| Compound | Symmetry | Case | Functional | Remark | Result | observed |
|---|---|---|---|---|---|---|
| Ag7AsS6 | P213 | on the r2SCAN structure | HSE06 | - | calculated smallest valence-to-conduction band separation at the same k-point 1.50 eV | - |
| cubic ZrIr | Pm-3m | - | RPBE | - | volume per atom 18 Å^3/atom | volume 18.26 Å³/atom (diffraction) |
| rock-salt MgO | - | - | r2SCAN | without LO-TO splitting | maximum zone-center phonon frequency (no LO-TO splitting) 399 1/cm | highest zone-centre phonon 396 cm⁻¹ (rocksalt, single crystal, 300 K, infrared spectroscopic ellipsometry) |
| sanmartinite (ZnWO4) | - | on the r2SCAN structure | G0W0 from r2SCAN | - | calculated band-gap energy 4.7 eV | - |